Computed values

compound, symmetry, system, theory, remark, result, lab value
Sr4PbO5, I4, -, SevenNet-0 (machine-learned potential), -, bulk elastic modulus 76 GPa, -
NaBaHgBi, F-43m, +1% (111) biaxial strain, r²SCAN, doubtful, harmonic mean of the directional hole effective masses 0.892 m0, -
InGaAl8As4P6, Pm, "+1.5% equibiaxial strain in (001), other strain components zero", WC, -, calculated smallest valence-to-conduction band gap at the same k-point 1.361 eV, -
ZrMo3V2N6, P3m1, -, PET-OMat-S (machine-learned potential), -, lowest ω_opt(Γ) (< 0 if imaginary) 93.68 1/cm, -
Ba2Mo3O8, C2/m, -, GGA-PBEsol, -, density of states within about 0.4 eV of the Fermi energy 0.450 states/eV per atom; spin polarization near the Fermi level 48.30 %; maximum local spin moment 1.901 μ_B, -
SmCsSe2, R-3m, -, GGA-PBEsol, -, average volume per atom 33.0 Å3/atom, -
Ni3Sn2Bi, Cmcm, -, PET-OMat-S (machine-learned potential), without LO-TO splitting, highest optical phonon frequency at Γ 253 1/cm, -
Mn2Pd4InAs, R-3m, -, HSE, doubtful: it includes the strain energy of another functional's geometry, enthalpy of formation -0.65 eV atom⁻¹, -
NaMnVF6, P312, -, r²SCAN, -, net spin moment 0.78 μB/atom, -
NaCuSe, P63/mmc, -, LDA, -, average volume per atom 18.8 Å3/atom, NaCuSe (P4/nmm): volume = 19.11 Å³/atom (diffraction)
CrOCl, -, "sheet, -1% uniaxial strain in its plane, at right angles to a shortest lattice vector", r²SCAN, -, electron affinity 4.92 eV, -
W3MoO12, I4mm, -, PBE0, -, calculated smallest valence-to-conduction band gap at the same k-point 2.176 eV, -